Computed values

Calculations on VN (vanadium mononitride) in P6₃/mmc (+0.5% (0001) biaxial strain) with DFT-PBEsol yield a lattice parameter a of 2.757 Å, a c of 5.092 Å, a ρ of 6.436 g/cm3, an average distance from each atom to its closest neighbor of 2.038 Å, a smallest first-neighbour distance of vanadium of 2.038 Å and a distance from V to its farthest first-shell neighbor of 2.038 Å. Experimentally, unstrained VN (face-centred cubic, Fm-3m) has a density of 6.13 g/cm³.
With DFT-PBEsol, we obtain for Sn2GeTe3 in P-3m1 (+2.4% uniaxial strain along [1-100]) a mean atomic volume of 29 Å³ per atom.
With DFT-PBE, we obtain for VNi₂ in I4/mmm a mean atomic volume of 12 Å³ per atom. Experiment gives VNi2 (Immm) a volume of 11.57 Å³/atom (diffraction).
Calculations on GeVCSn in R3m with SevenNet-0 (machine-learned potential) (remark: doubtful: it includes the strain energy of another functional's geometry) yield a formation energy of 0.4 eV per atom.
With DFT-PBE, we obtain for SnSi₂ in Imma (lattice fixed to that of GeSi₂) a density of electronic states g(E) within roughly 0.2 eV on either side of the Fermi level of 0.126 states/eV per atom.
With DFT-r2SCAN, we obtain for cubic cesium lead tribromide (remark: doubtful) an E − E(Pnma) of 21.48 meV atom⁻¹.
Calculations on TaNbAsP in Imm2 with r²SCAN+rVV10 (remark: doubtful: the average over energy may be far from the value at the Fermi level itself, and can even change the other way) yield a density of electronic states g(E) within roughly 0.2 eV on either side of the Fermi level of 0.152 states/eV per atom.
With DFT-PBEsol, we obtain for SnMgGe₂N₄ in Cm a calculated direct gap E_g,dir of 1.434 eV.
With DFT-r2SCAN, we obtain for an isolated sheet of ordered In₀.₅Ga₀.₅Se (remark: doubtful) an EA of 4.2 eV.
Calculations on CdCoO₃ in P4/mmm (at 2 gigapascals) with DFT-PBEsol yield a mean atomic volume of 10 Å³ per atom.
With DFT-r2SCAN, we obtain for W₂MoGeSi₅ in Cm (+3% (001) biaxial strain) a density of electronic states g(E) within roughly 0.2 eV on either side of the Fermi level of 0.094 states/eV per atom, a strain energy of 39.43 meV atom⁻¹ and an average in-plane stress (tensile positive) of 14.33 GPa.
Calculations on Au₃Ge in Fm3̄m (at 5 gigapascals) with revTPSS yield a density of electronic states g(E) within roughly 0.2 eV on either side of the Fermi level of 0.177 states/eV per atom and an average Fermi velocity of 12.06 10⁵ m/s.